First-principles data

According to r²SCAN+D4, chalcopyrite AgInTe₂ has a unit cell dimension a of 6.494 angstrom and a lattice parameter c of 12.765 angstrom. Measurements on AgInTe2 (I-42d) find a = 6.42, c = 12.59 Å (chalcopyrite, 298 K).

At the SCAN level, scheelite-type ZrGeO₄ shows a unit cell dimension a of 4.874 angstrom and a lattice parameter c of 10.588 angstrom. Experiment gives ZrGeO4 (I41/a) a = 4.87, c = 10.57 Å (scheelite type).

At the r²SCAN+rVV10 level, PbFCl-type SrClF shows a cohesive energy of 5.06 eV/atom.

According to PBE0, BiO(IO₃) (space group Pca2₁, #29) has a formation energy of -0.64 eV/atom.

At the PBE0 level, hexagonal Mn₃Ge (space group P6₃/mmc, #194) shows a unit cell dimension a of 5.755 angstrom and a lattice parameter c of 4.544 angstrom. In experiments on it, a = 5.347 Å (D0_19, composition Mn3.4Ge).

According to SCAN, YCd4O(BO3)3 (space group Cm) has a formation energy of -2.25 eV/atom.

At the r²SCAN0 level, CoTa₂O₆ (space group P4₂/mnm, #136) shows a volume per atom of 11.3 Å3/atom. Experimentally, it has a volume of 11.43 Å³/atom (diffraction).

According to r²SCAN0, LiCaAlF₆ (space group P-31c, #163) has a bulk modulus B of 77 GPa.

At the r2SCAN level, Heusler Pd₂HfIn shows a formation energy of -0.73 eV/atom.

At the r²SCAN+rVV10 level, MgTa₂O₆ (space group P4₂/mnm, #136) shows a formation energy of -3.18 eV/atom.

According to rev-vdW-DF2, rock-salt PbTe (space group Fm-3m) has a volume per atom of 34.6 Å3/atom. When PbTe (Fm-3m) is measured, the volume is 33.36 Å³/atom (120 K, diffraction).

According to DD-r²SCANH with spin-orbit coupling, filled skutterudite CeFe4P12 (space group Im-3) (on the r2SCAN structure) has a theoretical minimum vertical gap between the valence and conduction bands of 0.75 eV. In the lab, it shows a band gap of 0.1 eV (filled skutterudite, NMR).

At the HSEsol level, BaYb₂CuO₅ (space group Pnma, #62) shows a volume per atom of 12.9 Å3/atom. In the lab, it shows a volume of 13.28 Å³/atom (diffraction).

According to B3LYP, EuOs₄Sb₁₂ (space group Im-3, #204) has a Eu spin moment of 6.97 μB and an Os spin moment of 0.00 μB.

At the r²SCAN+D4 level, AlN shows an elastic stiffness c33 of 386 GPa, an elastic stiffness c44 of 124 GPa and an elastic stiffness c66 of 136 GPa. Experiment gives it a C33 of 395 GPa (wurtzite), a C44 of 118 GPa (hexagonal, single crystal, 298 K) and a C66 of 130 GPa.

At the AM05 level, hübnerite (MnWO₄) shows an isotropic shear modulus of 57.3 GPa, an isotropic Young's modulus of 150 GPa, a ν (polycrystalline) of 0.305, an elastic stiffness c11 of 187 GPa, an elastic stiffness c12 of 81.2 GPa and an elastic stiffness c13 of 98.8 GPa.

At the r²SCAN0 level, Na₂Ga₂GeS₆ (space group Fdd2, #43) shows a theoretical minimum vertical gap between the valence and conduction bands of 4.95 eV. Experiment gives it a band gap of 3.29 eV (orthorhombic).

At the r²SCAN+D4 level, BaSn₅ (space group P6/mmm, #191) shows a formation energy of -0.30 eV/atom.

At the r²SCAN+rVV10 level, CaZn2 (space group Imma) shows a cohesive energy of 2.17 eV/atom.

At the RPBE level, Heusler Co₂MnGe shows a formation energy of -0.23 eV/atom. Measurements on it find a formation enthalpy of -126.4 kJ/mol (powder, 298 K, high-temperature direct synthesis calorimetry).

According to LDA, chalcopyrite CdGeP2 (space group I-42d) has a high-frequency dielectric constant of 13.0. Measurements on it find an electronic permittivity of 9.85 (chalcopyrite).

According to PBEsol, rhombohedral Bi (space group R-3m) has a bulk modulus B of 40 GPa. Experimentally, it has a bulk modulus of 33 GPa (298 K).

According to r2SCAN, Ca2CuO3 (space group Immm) has a volume per atom of 12.4 Å3/atom. Experiment gives Ca2CuO3 (Immm) a volume of 12.56 Å³/atom (diffraction).

At the G0W0 from PBE level, Zn2P2S6 (space group C2/m) (on the r2SCAN+rVV10 structure) shows a theoretical bandgap of 3.23 eV. In the lab, Zn2P2S6 (C2/m) shows a band gap of 3.3 eV (optical absorption).